Simulation summary

HgCl2 in Pnma, (010) surface | r²SCAN+rVV10 | surface formation energy: 0.18 J/m^2
orthorhombic AlSc3O6 in No. 36 | r2SCAN meta-GGA | bulk modulus B0: 176 GPa
Cu2ZnSnTe3Se in Cm | Boltzmann equation in r²SCAN+rVV10 (remark: without scattering by electrons) | max/min LTC anisotropy at 300 K (DFT-r2SCAN + BTE): 1.15 | lowest directional κL at 300 K (r2SCAN, phonon BTE): 7.25 W/m-K | lattice thermal conductivity (κxx + κyy + κzz)/3 at 300 K (r2SCAN, BTE): 7.91 W/m-K
triclinic SrAs2S4 in No. 1 | r²SCAN+rVV10 | theoretical density: 3.41 g/cc | formation energy ΔEcp relative to the most competing phases: 63 meV atom⁻¹ | crystal binding energy relative to isolated atoms: 3.70 eV/atom
Y3NiSn2 in Pnma | r²SCAN+rVV10 | width of the hyperbolic energy window: 0.00 eV | C*: 5 | L*: 74 | a*: -1 | b* color value (+ yellow, − blue): 5 | lowest of the three principal plasma energies: 1.19 eV
rock-salt VC in Fm-3m | phonons alone in r²SCAN, at 300 K | conduction-electron mean free path at 300 K calculated with r2SCAN plus any correction for spin-orbit interaction: 1.9 nm | electron-phonon resistivity ρe-ph at T = 300 K: 34.71 μΩ·cm; vs experimental value: resistivity 60 μΩ cm (cubic (A1))
trigonal Zn2ZrGe2 in No. 164 | r2SCAN meta-GGA | second-highest principal plasma energy divided by the highest: 0.80 | integrated solar absorptance A_sol of an optically flat surface: 47 % | T_vis (daylight, 10 nm thick film): 20 % | localised surface plasmon Q factor (−ε1/ε2) for 633 nm light: 0.00 | spectral reflectance at 633 nm: 52 % | difference in reflectivity between polarization directions at a wavelength of 633 nm: 11 points
defect chalcopyrite Ga2CdS4, temperature: 300 | Boltzmann equation in r²SCAN | mean phonon thermal conductivity at 300 K calculated with the r2SCAN functional: 7.46 W/m-K | lowest directional κL at 300 K (r2SCAN, phonon BTE): 7.39 W/m-K | max/min LTC anisotropy at 300 K (DFT-r2SCAN + BTE): 1.03 | mean relative phonon linewidth at 300 K (BTE, r2SCAN): 1.03 % | Wigner coherence term as a fraction of the total lattice thermal conductivity at 300 K (r2SCAN, Boltzmann transport): 0.82 %
cubic ReMoV2 in No. 225 | r2SCAN meta-GGA | formation enthalpy: -0.33 eV/atom
hexagonal Ga2Cd4O7 in No. 194 | HSE06 hybrid DFT | theoretical band-gap energy: 0.79 eV
monoclinic MnBi2Se4 in No. 12 | r2SCAN meta-GGA | highest magnetic moment on any atom: 4.40 μB | saturation magnetization: 0.00 T | energy of the lowest non-ferromagnetic order relative to the ferromagnetic state: -12 meV per magnetic atom; vs experimental value: ordered moment 3.45 μB (single crystal, for Mn, 4.2 K, single-crystal neutron diffraction)
monoclinic WO3 in No. 14 | r2SCAN meta-GGA | bulk modulus B0: 47 GPa
Sc2Ti2O7 in Fd-3m, gap: HSE06, wavelength: 365, pitch: 164, height: 292 | an index that was given by hand (remark: with an index that was given by hand) | efficiency η of a metalens zone (λ = 365 nm): 76 % | Re(ñ) of the film at 365 nm: 2.31 | imaginary refractive index k of the film at 365 nm: 0.00
orthorhombic PbBaO3 | B3LYP | formation enthalpy: -1.78 eV/atom
Mn3Ge2 in R-3m | r2SCAN meta-GGA | G-modulus: 70 GPa | Young modulus: 159 GPa
monoclinic InCdAgS3 in No. 8 | r²SCAN+rVV10 | lattice thermal conductivity along the a axis at 300 K from the Boltzmann transport equation with r2SCAN: 0.96 W/m-K | κL along b at 300 K (r2SCAN, phonon BTE): 1.50 W/m-K | lattice thermal conductivity along [001] at 300 K obtained by solving the BTE with r2SCAN force constants: 0.87 W/m-K | mean free path above which phonons carry half of the heat at 300 K (Boltzmann transport, r²SCAN): 9.6 nm | average LTC at 300 K excluding isotope scattering, from r2SCAN Boltzmann transport calculations: 1.12 W/m-K | 4ph scattering rate Γ_4ph normalised by the total rate for heat-carrying modes at 300 K (BTE with r2SCAN force constants): 39.0 %
monoclinic YSbSe3 in No. 11 | r²SCAN+rVV10 | static dielectric constant: 18.5
CuAu-ordered GaInP2 | a calculation of effective masses (r²SCAN on HSE06's structure, without spin-orbit coupling) | electron density-of-states effective mass: 0.11 mₑ | hole DOS mass: 0.90 mₑ | mean hole effective mass mh*: 0.40 mₑ | minimum CB to CB+1 separation ΔE_min around the CBM: 0.56 eV | lightest principal electron mass: 0.11 mₑ | electron effective mass in the heaviest direction: 0.14 mₑ; vs experimental value: GaInP2 (alloy, F-43m): electron mass 0.092 m_e (film, optically detected cyclotron resonance)
hexagonal NbTeSe in No. 186 | r2SCAN meta-GGA | width of the hyperbolic energy window: 0.25 eV | C*: 9 | L*: 69 | a*: -9 | b* color value (+ yellow, − blue): 4 | lowest of the three principal plasma energies: 1.52 eV
orthorhombic BiPd2Ba in No. 59 | r²SCAN+rVV10, from the Fermi surface | average plasma frequency: 3.45 eV
ZrTi2O in Cmmm | r2SCAN meta-GGA | 300 K resistivity of 8-nm-wide square nanowires from r2SCAN, corrected for spin-orbit interaction where applicable: 31.8 μΩ·cm | Drude relaxation time at 300 K (r2SCAN, with any spin-orbit correction): 13.2 fs | ρph(77 K) from Ziman's formula (r2SCAN, with any SOC correction): 2.59 μΩ·cm | plasma frequency (r2SCAN, with any SOC correction): 3.64 eV | relative temperature coefficient of the electron-phonon resistivity, d(ln ρ)/dT, at 300 K: 0.403 % per K | ρ_max/ρ_min over directions (r2SCAN, SOC-corrected where applicable): 1.85
RuIn3 in P42/mnm | Boltzmann equation in the hybrid HSE06 | relative coherence contribution to the lattice thermal conductivity at 300 K (BTE, HSE06): 4.57 % | κL,max/κL,min at 300 K (HSE06, BTE): 1.19 | lattice thermal conductivity along the least conductive direction at 300 K (BTE, HSE06): 3.80 W/m-K | HSE06 average phonon linewidth-to-frequency ratio at 300 K: 1.1 % | Tr(κph)/3 at 300 K at the HSE06 level: 4.29 W/m-K; vs experimental value: thermal conductivity 5.5 W/(m K) (300 K, less the electrons' part, lattice part)
tetragonal WSi2 in I4/mmm | r2SCAN meta-GGA | lowest of the three principal plasma energies: 2.62 eV | second-highest principal plasma energy divided by the highest: 0.89 | integrated solar absorptance A_sol of an optically flat surface: 57 % | T_vis (daylight, 200 nm thick film): 1 % | localised surface plasmon Q factor (−ε1/ε2) for 555 nm light: 0.00 | spectral reflectance at 555 nm: 46 %
PuNbO4 in C2/c | r2SCAN meta-GGA | formation enthalpy: -3.27 eV/atom
monoclinic TiBa2OF6 in No. 9 | the Bethe-Salpeter equation for an X-ray absorption spectrum (on r²SCAN's bands) | BSE absorption cross-section at the first O K-edge peak: 2.35 Mb
hexagonal Al2CuAgO4 in No. 187 | Boltzmann equation in r²SCAN | Wigner coherence term as a fraction of the total lattice thermal conductivity at 300 K (r2SCAN, Boltzmann transport): 0.59 % | max/min LTC anisotropy at 300 K (DFT-r2SCAN + BTE): 1.33 | lowest directional κL at 300 K (r2SCAN, phonon BTE): 33.94 W/m-K | mean relative phonon linewidth at 300 K (BTE, r2SCAN): 1.37 % | mean phonon thermal conductivity at 300 K calculated with the r2SCAN functional: 41.5 W/m-K
orthorhombic Hf3Sc in No. 63, (001) face | r2SCAN meta-GGA | surface formation energy: 1.86 J/m^2
CsCl-type InNi | r²SCAN, at 300 K with vibrations | phonon-corrected volume V at 300 K from the r2SCAN meta-GGA: 15.36 Å3/atom
tetragonal PbBa3Cl4F4 in No. 99, (101) face | r²SCAN+rVV10 | surface formation energy: 0.57 J/m^2
monoclinic AlCdAgTe3 in No. 8 | Boltzmann equation in r²SCAN+rVV10 | Wigner coherence term as a fraction of the total lattice thermal conductivity at 300 K (r2SCAN, Boltzmann transport): 3.58 % | max/min LTC anisotropy at 300 K (DFT-r2SCAN + BTE): 1.32 | lowest directional κL at 300 K (r2SCAN, phonon BTE): 1.55 W/m-K | mean relative phonon linewidth at 300 K (BTE, r2SCAN): 3.27 % | mean phonon thermal conductivity κph at 300 K calculated using r2SCAN with van der Waals corrections: 1.7 W/m-K
wurtzite GaN | r2SCAN meta-GGA | theoretical Kane parameter Ep for the transition across the lowest direct bandgap: 11.46 eV
monoclinic IrNa2Cs2O4 in No. 12, (001) face | r2SCAN meta-GGA (remark: may be polar) | surface formation energy: 0.46 J/m^2